Simulation summary

revPBE run on perovskite KZnF3 (Pm-3m) finished: theoretical band gap Eg = 3.8 eV
r²SCANh run on HoCoO3 (Pnma) (remark: 4f levels left out) finished: theoretical band gap Eg = 2.5 eV
HSEsol run on tetragonal Tl6SeI4 (P4/mnc, tetragonal) finished: lattice constant a = 9.118 Å, unit cell dimension c = 9.684 Å; vs expt.: a = 9.18, c = 9.68 Å
PBE0 run on cubic SrTiO3 (Pm-3m) (remark: of the electrons alone, at long wavelengths) finished: RI = 2.24, refractive index anisotropy (Δn) = 0.000; vs expt.: refractive index = 2.49 (average index, visible); SrTiO3 (phase not stated): size of the birefringence = 0.0024 (single crystal, fully 18O-substituted, approximate low-temperature maximum, under 1.40 kV/cm along [110], rotating analyzer)
r²SCAN+D3 run on Li2In2SiSe6 (Cc) finished: lattice constant a = 12.658 Å, unit-cell edge length b = 7.351 Å, unit cell dimension c = 12.604 Å, beta = 109.97 degrees; vs expt.: a = 12.621, b = 7.379, c = 12.58 Å (single crystal, 296 K, single-crystal diffraction, on the paper's own axes)
revPBE+D3 run on cubic LiH (Fm-3m, cubic) (remark: of the electrons alone, at long wavelengths) finished: RI = 2.13, refractive index anisotropy (Δn) = 0.000; vs expt.: refractive index = 1.9 (prism indices at 436-589 nm extrapolated to infinite wavelength)
vdW-DF2 run on orthorhombic Ba3ThSe7 (Imm2, orthorhombic) finished: V/N = 35 A^3/atom
HSE06+D3 run on monoclinic HfB2O5 (P21/c, monoclinic) finished: theoretical minimum direct band gap = 6.46 eV